We ran PBEsol on a PtCuAl<sub>4</sub>(100) slab in I422 (9.1 Å thick) and found that its mean nearest-neighbour distance is 2.498 Å, its slab thickness between the outermost nuclei is 7.590 Å and its minimum atomic pair distance r<sub>min</sub> is 2.467 Å. We ran PBE on a TiO<sub>2</sub>(001) slab in Pnma (9.0 Å thick) (remark: doubtful: it includes the strain energy of another functional's geometry) and found that its surface formation energy is 0.65 J/m^2. Experimentally, TiO2 (rutile, P42/mnm) has a mean surface energy of 2.2 J/m² (calorimetry). We ran PBEsol on neutral Si<sub>N</sub> in willemite-II Si<sub>3</sub>N<sub>4</sub> (28-atom supercell, Si-rich conditions) and found that its formation enthalpy is 5.71 eV. When monoclinic InGaO<sub>3</sub> is calculated with HSE06, the theoretical E<sub>gap</sub> is 3.47 eV. In experiments on it, the band gap is 3.3 eV (β-Ga2O3 type, approximate). When neutral V<sub>C</sub> (next to 2 Ta and 4 Zr) in ZrTaC<sub>2</sub> in P4/mmm (32-atom supercell at -1.6% equibiaxial strain parallel to (001), pure elements as reservoirs) is calculated with PBE, the formation enthalpy is 0.77 eV. When Pt<sub>Li</sub> in Li<sub>2</sub>PNO<sub>6</sub> in R32 (x_Pt = 25%) is calculated with RPBE, the theoretical maximum gap around the Fermi energy is 0.479 eV and the theoretical occupied-unoccupied gap is 0.000 eV. We ran PBEsol on neutral V<sub>Sr</sub> in SrAlGe in P-6m2 (24-atom supercell, referenced to the pure elements) and found that its formation enthalpy is 2.48 eV. We ran PET-OMat-S (machine-learned potential) on zinc-blende GaAs and found that its atomic volume is 23.8 Å³/atom. Experimentally, it has a volume of 22.59 Å³/atom (diffraction).